| Formula | Symmetry | Method | Atomic volume [A^3/atom] | lab value |
|---|---|---|---|---|
| L12 YIn₃ | - | r2SCAN+rVV10 | 24.1 | volume = 24.33 Å³/atom (diffraction) |
| YPd₂Ge₂ | I4/mmm | r²SCAN | 18.3 | - |